Nb [#194] / r2SCAN meta-GGA / volume: 18.7 Å³/atom [experiment: Nb (Im-3m): volume = 17.98 Å³/atom (diffraction)]